Calculated properties

We ran LAK on spinel MgV2O4 (Fd-3m) (remark: not the ground state) and found that its density of states within about 0.4 eV of the Fermi energy is 0.506 states/eV per atom, its spin polarization ratio near the Fermi energy is 99.94 % and its maximum atom-resolved spin moment is 1.844 Bohr magnetons. In experiments on it, the ordered moment is 0.47 μB (for V, the component along c, at a low temperature, by neutron diffraction, on a single crystal).

When C6Cl4O6Ru2 (C2/m) (at 2 GPa) is calculated with DD-RSH-CAM, the calculated minimum direct band gap is 5.813 eV.

We ran DFT-PBEsol on Na2PtC6N6 (P-31m, #162) (+0.5% biaxial strain in the (0001) plane) and found that its E_strain is -0.001 meV atom⁻¹ and its average in-plane stress (σ_xx + σ_yy)/2 (tensile > 0) is 0.097 GPa.

When In2AlN2As (P3m1, #156) is calculated with DFT-r2SCAN, the length of lattice vector a is 3.648 Å, the unit-cell edge length c is 18.24 Å, the density ρ is 5.682 g/cm^3, the average nearest-neighbor distance ⟨d_NN⟩ is 2.118 Å, the shortest As–X distance (X in the first shell) is 2.341 Å and the distance from As to its farthest first-shell neighbor is 2.673 Å.

When Mg2Cd3InCu2 (C222, #21) is calculated with DFT-PBEsol (remark: without LO-TO splitting), the top zone-centre optical mode is 263 cm⁻¹.

When Ag3NbSe2Te2 (Fmm2, #42) (on the lattice of K3NbSe2Te2) is calculated with TM, the average electron effective mass is 1.39 m_e.

We ran SevenNet-0 (machine-learned potential) on Mg2CdS2Te (P3m1) and found that its bulk modulus B is 59 GPa.

When Ni12Ag3Sn (P4/mmm) is calculated with DFT-PBEsol, the length of lattice vector a is 3.648 Å, the unit-cell edge length c is 14.47 Å, the density ρ is 9.888 g/cm^3 and the average nearest-neighbor distance ⟨d_NN⟩ is 2.564 Å.

When Mg5NiIn (P4/mmm) (+0.75% biaxial strain in the (001) plane) is calculated with N12, the volume per atom is 20.1 Å³/atom.

When LiBi2NbO6 (P21/c) is calculated with DFT-PBEsol, the volume per atom is 12.6 Å³/atom.

We ran DFT-PBEsol on Mn3Si (Fm-3m) (remark: doubtful) and found that its bulk modulus B is 225 GPa.

We ran PET-MAD-S 1.6 (machine-learned potential) on Al3Sb2As (Cmcm, #63) (-1.2% uniaxial strain along [001]) and found that its volume per atom is 21.6 Å³/atom.

When Cd2PbS3 (P-3m1) (on the lattice of Mg2PbS3) is calculated with DFT-PBEsol (remark: doubtful: the gap is so narrow that the bands may be inverted), the average electron effective mass is 0.22 m_e.

We ran RPA@r²SCAN on Pd6Te (R-3m, #166) and found that its formation enthalpy is -0.16 eV/atom.

When UIr2 (Fd-3m, #227) is calculated with HSE03, the calculated electronic band gap is 0.00 eV. Experimentally, UIr2 (Fd-3m) has a band gap of 0 eV (a metal, no gap).

We ran DFT-PBEsol on stannite copper manganese tin sulfide (I-42m, #121) (-1% uniaxial strain along [001]) and found that its density of states within about 0.2 eV of the Fermi energy is 0.158 states/eV per atom, its spin polarization ratio near the Fermi energy is 26.39 %, its maximum atom-resolved spin moment is 3.982 Bohr magnetons, its E_strain is 0.296 meV atom⁻¹ and its longitudinal stress in uniaxial tension (+) or compression (−) is -0.440 GPa. Experimentally, Cu2MnSnS4 (I-42m) has an ordered moment of 4.28 μB (for Mn, at 2 K, by neutron diffraction, on a single crystal).

When lithium disulfide (I4/mmm, #139) is calculated with DFT-HSE06, the volume per atom is 20.7 Å³/atom.

When TaW2AlC2 (P63/mmc) is calculated with DFT-PBEsol, the formation enthalpy is -0.25 eV/atom.

We ran PBEsol+DMFT on WRu4NiAl2 (R-3m, #166) (-2.4% biaxial strain in the (10-10) plane) and found that its long-time d-shell moment in the paramagnet (maximum over sites) is 0.218 Bohr magnetons, its maximum short-time (τ = 0) d-shell moment is 1.460 Bohr magnetons and its quasiparticle mass renormalisation is 1.331.

When HgInSb (C2/m, #12) is calculated with optB88-vdW, the density of states within about 0.2 eV of the Fermi energy is 0.359 states/eV per atom.

When Sc3Te4 (I-43d, #220) is calculated with DFT-r2SCAN, the volume per atom is 26.6 Å³/atom.

We ran DFT-HSE06 on LiSc2BiO6 (R3) and found that its calculated minimum direct band gap is 4.028 eV and its hole effective mass m_h* harmonically averaged over directions is 1.897 m_e.

We ran DFT-HSE06 on Na2Sb2TeSe3 (P1, #1) and found that its density ρ is 4.693 g/cm^3, its average nearest-neighbor distance ⟨d_NN⟩ is 2.718 Å, its length of lattice vector a is 6.048 Å, its unit-cell parameter b is 6.273 Å, its unit-cell edge length c is 7.358 Å and its average nearest-neighbor distance at the 6-coordinate Na site is 3.127 Å.

When Mg3HgZnTe5 (R3m, #160) is calculated with DFT-r2SCAN, the volume per atom is 33.0 Å³/atom.